First-principles data

Crystal, Space group, Case, Method, Remark, Result, expt.
Hf2PtPd, Amm2, -, BEEF-vdW, -, E_form -0.85 eV per atom, -
alpha-Ta2C, P-3m1, -, DFT (PBEsol), -, atomic volume 13.6 Å^3/atom, "volume 13.77 Å³/atom (293 K, diffraction)"
tetragonal Ag2GaBS4, "I-4, #82", -, DD-r2SCANH, -, calculated E_g (direct) 3.259 eV, -
monoclinic WP2, "C2/m, #12", -, PET-OMAD-S (machine-learned potential), -, incompressibility 188 GPa, WP2 (Cmc21): bulk modulus 234 GPa (equation-of-state fit to compression data)
orthorhombic SrCuH3, "Cmc21, #36", under an applied pressure of 10 GPa, DFT (PBEsol), -, softest optical mode frequency at q = 0 (negative if unstable) 113.1 cm-1; average high-frequency dielectric constant 7.406; mean long-wavelength refractive index 2.721, -
rhombohedral PbZn4Se2Te3, "R3m, #160", -, DFT (r2SCAN), -, harmonic average of the effective mass of holes over crystal directions 0.327 m_0, -
tetragonal CdAs2, "I4122, #98", -, r2SCANh, -, calculated E_g (direct) 1.603 eV, -
AlSbAs2, Cm, -, DFT (PBEsol), -, atomic volume 22.0 Å^3/atom, -
tetragonal Sc3Cu2Zn, "P4/mmm, #123", -, DFT (PBEsol), -, E_form -0.31 eV per atom, -
Ti3N, P6322, -, GFN1-xTB (tight binding), -, elastic constant C44 69.63 GPa; Poisson's ratio (Hill) 0.336; longitudinal sound velocity v_l (polycrystalline) 7.574 km/s; polycrystalline transverse sound velocity 3.761 km/s; Debye temperature Θ_D from the average sound velocity 524.7 K, -
SrCuAs, P63/mmc, -, DFT (PBEsol), -, incompressibility 65 GPa, -
tetragonal Ir2ZnGe, "P4/mmm, #123", -, hybrid DFT (HSE06), -, softest optical mode frequency at q = 0 (negative if unstable) 80.24 cm-1, -
orthorhombic CN, "Pnnm, #58", -, DFT (r2SCAN), -, atomic volume 6.2 Å^3/atom, -
WZ InAs, -, -, rMS-RPBEl, -, atomic volume 29.2 Å^3/atom, InAs (F-43m): volume 27.79 Å³/atom (diffraction)
monoclinic GeCu2O4, "C2/c, #15", -, B1WC, -, calculated E_g (direct) 3.107 eV; maximum spin magnetic moment on a single atom 0.688 Bohr magnetons, "GeCu2O4 (I41/amd): ordered moment 0.89 μB (for Cu, 2 K, neutron powder diffraction)"
rhombohedral In3Al2NP4, "R3m, #160", -, HISS+SOC, -, calculated band gap 0.62 eV, -
tetragonal Al2CO, "P-4m2, #115", -, DFT (PBEsol), -, harmonic average of the effective mass of holes over crystal directions 0.690 m_0; shear modulus (VRH average) 92.28 GPa; polycrystalline Young's modulus (Hill) 231.1 GPa; elastic constant C11 325.7 GPa; elastic constant C12 80.49 GPa, -
SrRuTeO6, P312, at 10 GPa, DFT (PBEsol), -, atomic volume 12.8 Å^3/atom, -
monoclinic K4CaSnSe2Te2, "Pm, #6", -, DFT (PBEsol), -, E_form -0.99 eV per atom, -
tetragonal ZrTi2InC, "P4/mmm, #123", -, r2SCAN+SOC, -, DOS within ~0.2 eV of E_F 0.772 states/eV per atom, -
tetragonal B4P2BiSb, "P-4m2, #115", -, AM05, -, atomic volume 14.9 Å^3/atom, -
LiTaSe2, P-6m2, -, optB88-vdW, -, atomic volume 19.1 Å^3/atom, -
rhombohedral Hg2Zn4S5Se, "R3m, #160", (0001)-plane biaxial strain: +1%, PET-OMat-S (machine-learned potential), -, atomic volume 23.2 Å^3/atom, -
Na2AlH5, P4/mmm, -, DFT (PBEsol), -, electron effective mass 0.43 m_0, -
trigonal Mo2Ru3Ni, "P3m1, #156", +0.75% [11-20]/[1-100] shear strain, hybrid DFT (HSE06), -, DOS within ~0.2 eV of E_F 0.774 states/eV per atom; strain energy 0.210 meV per atom; shear stress 0.704 GPa, -
rhombohedral Nb2AuC, "R-3m, #166", -, DFT (r2SCAN), -, E_form -0.50 eV per atom, -
TiCo2Ga, Fm-3m, -, DFT-LDA, -, DOS within ~0.2 eV of E_F 0.784 states/eV per atom; mean carrier speed at the Fermi energy 2.330 10⁵ m/s; near-E_F spin polarization 23.48 %; maximum spin magnetic moment on a single atom 0.354 Bohr magnetons, -
trigonal Be3Zn3S4Te2, "P3m1, #156", -, PET-OMat-S (machine-learned potential), without LO-TO splitting, highest Γ-point phonon frequency 597 cm-1, -
CrHfWN3, P3m1, on the lattice of CrTiWN3, PBEsol+DMFT, -, calculated band gap 0.00 eV, -
rhombohedral Sr3SeO6, "R-3, #148", using the Ba3SeO6 cell parameters, hybrid DFT (HSE06), -, calculated band gap 3.64 eV, -
orthorhombic Ba2SnGe, "Amm2, #38", -, MS2, -, DOS within ~0.2 eV of E_F 0.358 states/eV per atom; mean carrier speed at the Fermi energy 3.117 10⁵ m/s, -
tetragonal InGa2AlSb4, "I-4, #82", -, DFT-LDA, -, E_form -0.12 eV per atom, -